IrLaP (space group I41md), biaxial ε∥ = -1.5%, (110) plane by r2SCAN meta-GGA => volume 20.4 Å³/atom
Ba3NAs (space group Pm-3m) by DFT (PBEsol) => volume 31.4 Å³/atom
β-SiC by RPBE => volume 10.7 Å³/atom; vs experimental value: volume 10.35 Å³/atom (diffraction)
Nb3BaO6 (space group R3m) by PET-OMat-S (machine-learned potential) => volume 13.0 Å³/atom; vs experimental value: volume 13.19 Å³/atom (diffraction)
CdMgAs2O7 (space group C2) by PBE+D3 => volume 13.3 Å³/atom
Ti2PbBaO6 (space group Amm2) by AM05 => volume 12.6 Å³/atom
SnSi3 (space group R3) by PET-OMat-S (machine-learned potential) => volume 23.7 Å³/atom
In2PBr (space group Ima2) by DFT-LDA => volume 25.8 Å³/atom
GaInZn3O6 (space group R3m), +2% strain applied along the [0001] axis by DFT (PBE) => volume 12.4 Å³/atom
AlBiLa2O6 (space group P4/mmm) by DFT (PBEsol) => volume 13.9 Å³/atom
Ge4C (space group Imma) by GFN1-xTB (tight binding) => volume 19.5 Å³/atom
IrSn2 (space group Fm-3m) by DFT (PBE) => volume 22.4 Å³/atom; vs experimental value: volume 21.22 Å³/atom (diffraction)